- FeRh2Al3 in P4/mmm: HSE06 hybrid DFT elastic constant C33 397.6 GPa, elastic constant C44 133.0 GPa, Poisson's ratio (Hill average) 0.235, longitudinal speed of sound in a polycrystal 7.191 km/s, transverse speed of sound in a polycrystal 4.231 km/s, elastic Debye temperature 601.9 K
- Sr2ScRuO6 in C2/m: MGGAC largest spin moment on one atom 2.171 μB [measured: Sr2ScRuO6 (P21/c): ordered moment 1.97 μB (for Ru, 3 K, neutron powder diffraction)]
- CaCuAsF in P4/nmm: DFT (PBEsol) (remark: doubtful) density of states within about 0.2 eV of the Fermi level 0.369 states/eV per atom
- Ba2TlPCl2 in P-6m2, -1.5% strain applied along the [1-100] axis: rev-vdW-DF2 lowest optical phonon at the zone centre (negative if imaginary) 24.09 cm⁻¹
- Mg2CdZnS4 in P3m1, +2.4% (0001) biaxial strain: DFT-LDA hole mass (harmonic mean over directions) 0.676 m_e
- ScCuAlSn in Pmmm: HSE06 hybrid DFT theoretical band gap 0.00 eV
- Ta2IrNi8 in C2/m, +1.5% biaxial strain in the (001) plane: r2SCAN meta-GGA lattice constant a 13.42 Å, lattice constant b 3.691 Å, lattice constant c 5.568 Å, density 12.67 g/cm³, mean distance to the nearest neighbour 2.485 Å, shortest distance from Ni to its first shell of neighbours 2.444 Å
- chalcostibite CuSbS2 in Pnma: evGW@r2SCAN theoretical band gap 1.37 eV [measured: optical gap 1.5 eV (surface oxidised to antimony oxide, optical measurements)]
- LaCu3Al2 in P6/mmm: DFT (PBEsol) theoretical band gap 0.00 eV
- La3NbO7 in Pnma: DFT (PBEsol) volume 14.8 Å³ per atom [measured: volume 14.94 Å³/atom (diffraction)]
- Mn3Co3Pt2Ni2 in P4mm: DFT (PBEsol) density 11.53 g/cm³, mean distance to the nearest neighbour 2.494 Å, lattice constant a 2.702 Å, lattice constant c 16.76 Å, mean distance from the Co site to its first shell of neighbours 2.578 Å
- CoB in Pnma, +1.5% biaxial strain in the (100) plane: DFT (PBEsol) (remark: doubtful: two programs disagree under PBEsol) extinction coefficient at 589 nm 3.781, extinction coefficient at 193 nm 1.980
- Y2S2Se in R-3m: HSE06+D3(BJ) theoretical smallest direct gap 3.742 eV
- Cr2TaMoC4 in P2/m: r2SCAN+rVV10 energy of formation -0.16 eV per atom
- orthorhombic perovskite MgTiO3: DFT (PBEsol) onset of strong absorption (10 per μm) 2.798 eV, reflectance at 589 nm 22.58 %, refractive index at 589 nm 2.811, extinction coefficient at 589 nm 0.000, refractive index at 193 nm 2.176, extinction coefficient at 193 nm 1.198 [measured: MgTiO3 (geikielite (hexagonal), R-3): refractive index 2.19 (mean index)]
- WV2MoSe8 in Cm: r2SCAN+D3(BJ) density of states within about 0.4 eV of the Fermi level 0.370 states/eV per atom
- HgMoO4 in P2/c: DD-r2SCANH theoretical band gap 3.11 eV
- TiMoSeTe3 in P-6m2: rev-vdW-DF2 volume 24.7 Å³ per atom
- FeNi2Ga in P4/mmm, at 2.5 GPa: DFT (PBEsol) volume 11.1 Å³ per atom
- Pb3STeSe in C2/m, -1.2% (100) biaxial strain: MACE-MPA-0 (machine-learned potential) volume 30.7 Å³ per atom
- Ag2HgGeS2Te2 in C2: PET-OMat-S (machine-learned potential) volume 28.3 Å³ per atom
- LiSr2AuO4 in P4/mmm, -1% (001) biaxial strain: r2SCAN meta-GGA (remark: doubtful: two programs disagree under PBEsol) mean electron mass 1.11 electron masses
- Mg4NiRhFe2Sb4 in I222: r2SCAN meta-GGA (remark: doubtful: it includes the strain energy of another functional's geometry) energy of formation -0.31 eV per atom
- Nb5MoCo4 in P4/mmm, -1% (001) biaxial strain: DFT (PBEsol) density of states within about 0.2 eV of the Fermi level 1.167 states/eV per atom, energy relative to the unstrained cell 3.990 meV/atom, mean in-plane stress, positive in tension -3.871 GPa